DFT results

Q: What does GFN1-xTB (tight binding) give for titanium carbide in P6$_{3}$/mmc?
A: The bulk modulus K is 217 GPa.
When TiC (Fm-3m) is measured, the bulk modulus is 240 GPa.

Q: What does WC give for intermetallic TaZnAl$_{2}$ in I4/mmm?
A: The bulk modulus K is 138 GPa.

Q: What does DFT-r2SCAN give for HfBi$_{2}$Sb (hafnium bismuth antimonide) in Cmc2$_{1}$?
A: The bulk modulus K is 70 GPa.

Task: estimate the MACE-MPA-0 (machine-learned potential) result for intermetallic HfTa$_{2}$Mn$_{3}$ in I4/mmm (I4/mmm ordering, 67% unlike pairs).
Answer: bulk modulus K 217 GPa